DFT results

BaCuO₂ (barium cuprate) (space group Cmcm) / hybrid DFT (HSE06) / volume per atom 16 Å3/atom
wurtzite boron phosphide (space group P6₃mc), -0.8% axial strain in the [0001] direction / DFT (r2SCAN) / volume per atom 12 Å3/atom; vs measured: unstrained BP (F-43m): volume = 11.68 Å³/atom (diffraction)